Simulation summary

r²SCAN predicts that an antimony-for-germanium substitution (8-fold site) in trigonal Ge9 Pd25 in P3̄, #147 (site fraction 1/9) has a unit-cell parameter a of 7.423 Å, a lattice constant c of 10.75 Å, a mean distance between the dopant and its 8 nearest neighbours of 2.636 Å and a relative change in mean atomic volume of 1.441 %.
GGA-PBEsol gives a barium-for-lanthanum substitution in orthorhombic Al1 La1 O6 Ru2 in Pmn2₁, #31 (site fraction 1/4) a unit-cell parameter a of 7.537 Å, a lattice constant b of 5.559 Å, a lattice constant c of 5.190 Å, a mean distance between the dopant and its 8 nearest neighbours of 2.623 Å and a relative change in mean atomic volume of 0.925 %.
r²SCAN gives an iron-for-nickel substitution in tetragonal Co2 Ni1 W1 in P4/mmm, #123 (site fraction 1/8) a unit-cell parameter a of 3.606 Å, a lattice constant c of 3.496 Å, a mean distance between the dopant and its 12 nearest neighbours of 2.516 Å and a relative change in mean atomic volume of -0.101 %.
r²SCAN predicts that a tin-for-germanium substitution in spinel Mg₂GeO₄ (site fraction 1/8) has a unit-cell parameter a of 8.290 Å, a mean distance between the dopant and its 4 nearest neighbours of 1.956 Å and a relative change in mean atomic volume of 1.547 %.
r²SCAN gives rhombohedral As1 Ga4 In1 Sb4 in R3m, #160 a unit-cell parameter a of 4.333 Å and a lattice constant c of 53.25 Å.
GGA-PBEsol gives monoclinic Co2 Ni5 Pd2 in C2/m, #12 a unit-cell parameter a of 10.79 Å, a lattice constant b of 3.550 Å, a lattice constant c of 5.658 Å, a D_calc of 10.08 g/cm^3, an average nearest-neighbor distance ⟨dNN⟩ of 2.454 Å and a β angle of the conventional unit cell of 108.3 deg.
GGA-PBEsol predicts that orthorhombic Ag4 Sn3 Sr2 Zn1 in C222, #21 has a unit-cell parameter a of 6.477 Å, a lattice constant b of 6.512 Å and a lattice constant c of 11.26 Å.
r²SCAN gives B11 TiAu a unit-cell parameter a of 3.326 Å and a lattice constant c of 6.086 Å. As measured, TiAu (P4/nmm) has a = 3.335, c = 6.028 Å.
r²SCAN predicts that CaSn2Bi2 in R-3m has a unit-cell parameter a of 4.540 Å, a lattice constant c of 27.43 Å, a D_calc of 7.075 g/cm^3, an average nearest-neighbor distance ⟨dNN⟩ of 3.093 Å and a shortest interatomic distance of 3.044 Å.
r²SCAN gives Pt2AuCu in P63/mmc a unit-cell parameter a of 2.763 Å and a lattice constant c of 18.18 Å.
r²SCAN gives a chlorine-for-oxygen substitution (next to 1 Cd, 3 Na and 2 Sn) in monoclinic Cd1 Na2 O4 Sn1 in P2/m, #10 (site fraction 1/16) a unit-cell parameter a of 5.841 Å, a lattice constant b of 3.300 Å, a lattice constant c of 5.883 Å, a mean distance between the dopant and its 6 nearest neighbours of 2.639 Å and a relative change in mean atomic volume of 6.253 %.
r2SCAN+D3(BJ) predicts that 1T-HfTe2 in P-3m1 has a unit-cell parameter a of 3.968 Å, a lattice constant c of 6.755 Å, a D_calc of 7.817 g/cm^3, an average nearest-neighbor distance ⟨dNN⟩ of 2.878 Å and an average spacing between neighboring layers of 6.755 Å. As measured, it has a = 3.95, c = 6.66 Å (hexagonal).
r²SCAN gives tetragonal Ba1 Ge2 Rh2 in I4/mmm, #139 a unit-cell parameter a of 4.187 Å and a lattice constant c of 12.19 Å.
r²SCAN predicts that a gold-for-palladium substitution in cubic Pd1 Ta3 in Pm3̄n, #223 (site fraction 1/8) has a unit-cell parameter a of 5.170 Å, a mean distance between the dopant and its 12 nearest neighbours of 2.907 Å and a relative change in mean atomic volume of 0.331 %.
r²SCAN gives monoclinic Hg3 Mg1 Te5 Zn1 in Cm, #8 a unit-cell parameter a of 7.907 Å, a lattice constant b of 4.566 Å and a lattice constant c of 18.88 Å.
r²SCAN gives an iridium-for-platinum substitution (site 2 of 4) in trigonal Ca1 Pt8 Y3 in P3m1, #156 (site fraction 1/24) a unit-cell parameter a of 5.412 Å, a lattice constant c of 8.838 Å, a mean distance between the dopant and its 6 nearest neighbours of 2.695 Å and a relative change in mean atomic volume of -0.213 %.
GGA-PBEsol predicts that a nickel-for-iridium substitution in tetragonal Al4 Eu1 Ir1 Si2 in P4/mmm, #123 (site fraction 1/4) has a unit-cell parameter a of 4.154 Å, a lattice constant c of 8.134 Å, a mean distance between the dopant and its 8 nearest neighbours of 2.444 Å and a relative change in mean atomic volume of -1.270 %.
r²SCAN gives a nickel-for-aluminum substitution (site 1 of 6) in monoclinic Al12 Nb3 Ta1 in P2/m, #10 (site fraction 1/24) a unit-cell parameter a of 5.059 Å, a lattice constant b of 5.412 Å, a lattice constant c of 9.173 Å, a mean distance between the dopant and its 12 nearest neighbours of 2.784 Å and a relative change in mean atomic volume of -0.510 %.
r²SCAN predicts that tetragonal Cu1 Hf2 Pd1 in P4/mmm, #123 has a unit-cell parameter a of 3.270 Å, a lattice constant c of 6.494 Å, a D_calc of 12.60 g/cm^3, an average nearest-neighbor distance ⟨dNN⟩ of 2.811 Å and a shortest interatomic distance of 2.796 Å.
r²SCAN predicts that tetragonal Cu1 Ni1 Ru2 in P4/mmm, #123 has a unit-cell parameter a of 2.561 Å, a lattice constant c of 7.543 Å, a D_calc of 10.88 g/cm^3, an average nearest-neighbor distance ⟨dNN⟩ of 2.561 Å and a shortest interatomic distance of 2.561 Å.
r2SCAN+rVV10 gives monoclinic S4 Tl4 Zr1 in C2/m, #12 a unit-cell parameter a of 13.95 Å, a lattice constant b of 3.846 Å and a lattice constant c of 10.43 Å.
r²SCAN gives rhombohedral F6 Ge1 Hg1 in R3̄, #148 a unit-cell parameter a of 5.107 Å and a lattice constant c of 14.24 Å.
r²SCAN predicts that hexagonal As7 Ni12 Yb2 in P6̄, #174 has a unit-cell parameter a of 9.311 Å and a lattice constant c of 3.772 Å.
r²SCAN predicts that SrMg2Rh in R3m has a unit-cell parameter a of 4.615 Å and a lattice constant c of 16.89 Å.